CaPtCN (P4/nmm), on the lattice of CaNiCN; vdW-DF3-opt2; computed VBM–CBM gap: 0.00 eV
A-type Y2O3 (P-3m1), +0.75% uniaxial strain along [1-100]; DFT (PBEsol) (remark: without LO-TO splitting); highest Γ-point phonon frequency: 506 cm^-1; vs measured: unstrained Y2O3 (Ia-3): highest zone-centre phonon = 592 cm⁻¹ (powder, Raman)
NaPSe2 (R3m); HSE06 hybrid DFT; computed VBM–CBM gap: 0.76 eV
LiF3 (R-3m); DD-r2SCANH; computed min. direct gap: 7.285 eV
Cu2CdGeSSe3 (Cm), at 3 GPa; r2SCAN meta-GGA (remark: without LO-TO splitting); highest Γ-point phonon frequency: 361 cm^-1
MgAl2TiO6 (R3), -3.6% uniaxial strain along [0001]; HSE06 hybrid DFT; computed VBM–CBM gap: 5.14 eV
TiPtO4 (I41md); vdW-DF-C09; computed VBM–CBM gap: 0.58 eV
ZrGa2Si (P4/mmm); DFT-LDA; density of states N(E) averaged over approximately E_F ± 0.2 eV: 0.515 states/eV per atom
ScHOSe (P21/m); DFT (PBEsol); average electron effective mass: 1.16 m₀
AgAl3 (P2/c); r2SCAN meta-GGA; V/N: 16.4 Å^3/atom
Cd3HgS3Te (Pmm2); r2SCANh; computed VBM–CBM gap: 0.96 eV
Cd4Al2PNO4 (Cm); r2SCAN meta-GGA; directionally averaged hole effective mass (harmonic mean): 0.905 m₀; ω_max(Γ) of the simulation cell: 744.2 cm^-1; mixing energy relative to Cd2AlNO2 and Cd2AlPO2 in the Cmc21 structure: 35.07 meV atom⁻¹
Ta4NiAl (I422); DFT (PBEsol); V/N: 16.0 Å^3/atom
SrPtSn2Si (I4mm); r2SCAN+rVV10; density of states N(E) averaged over approximately E_F ± 0.2 eV: 0.258 states/eV per atom
La3ZnIn2 (P4/mmm), +1.5% biaxial strain in the (001) plane; PET-MAD-S 1.6 (machine-learned potential); E(ε) − E(0): 0.660 meV atom⁻¹; mean biaxial stress (tension positive): 0.259 GPa
Na2TeO4 (I4/mmm); DFT (PBEsol); V/N: 13.1 Å^3/atom; vs measured: Na2TeO4 (Pbcn): volume = 13.22 Å³/atom (diffraction)
NaCaBN2 (I-4m2); DFT (PBEsol); computed VBM–CBM gap: 1.92 eV
Sc2HfTaO (P4/mmm); CHGNet 0.3.0 (machine-learned potential); arithmetic mean of the Voigt and Reuss shear moduli: 26.73 GPa; aggregate Young's modulus Y (VRH): 72.41 GPa; elastic constant C11: 121.2 GPa; elastic constant C12: 64.93 GPa; elastic constant C13: 70.11 GPa; elastic constant C33: 98.08 GPa
ZrNiCuAl (F-43m), -0.75% biaxial strain in the (001) plane; r2SCAN meta-GGA; V/N: 14.4 Å^3/atom
In4Bi (P-3m1), -1.6% uniaxial strain along [1-100]; r2SCAN meta-GGA; V/N: 27.8 Å^3/atom
ZnLaYAl (F-43m); DFT-LDA; V/N: 23.5 Å^3/atom
Ti3N4 (R-3m), on the lattice of Zr3N4; WC; computed VBM–CBM gap: 0.00 eV; vs measured: unstrained Ti3N4 (phase not stated): optical gap = 0.93 eV
Ge7S3Se4 (R3m); HSE06 hybrid DFT; average electron effective mass: 0.25 m₀
Ti3Ge4Si2 (C222); PET-MAD-S 1.6 (machine-learned potential); E_f: -0.41 eV/atom